First-principles data

BiCoO2S (Pmm2)
functional: DFT-PBEsol
remark: not the ground state
net magnetization: 0.49 μB/atom

LiGaAsCl (I212121), +2% biaxial strain in the (010) plane
functional: RPBE
energy relative to the unstrained structure: 1.993 meV atom⁻¹
average in-plane stress (tensile positive): 0.597 GPa

TiVMoN3 (P3m1)
functional: PET-OMAD-S (machine-learned potential)
remark: without LO-TO splitting
maximum zone-center phonon frequency (no LO-TO splitting): 634 cm⁻¹

SbAs (R3m), +1.5% shear strain between [11-20] and [0001]
functional: DFT (r2SCAN)
DOS near EF (about ±0.2 eV): 0.073 states/eV per atom
energy relative to the unstrained structure: 0.632 meV atom⁻¹
shearing stress (τ): 0.442 GPa

InAlSe3 (R-3)
functional: WC
formation energy: -0.70 eV/atom

2H-SnS2
functional: GW (G0W0@PBE)
calculated minimum direct band gap: 2.491 eV
measured: smallest direct gap 2.88 eV (optical measurement)

Ag2ClI (P3m1)
functional: DFT-PBEsol
orientationally averaged effective hole mass (harmonic average): 0.468 m_e

SnPb2Ge3 (I-4m2), +3% uniaxial strain along [100]
functional: DFT-PBEsol
mean atomic volume: 30.9 A^3/atom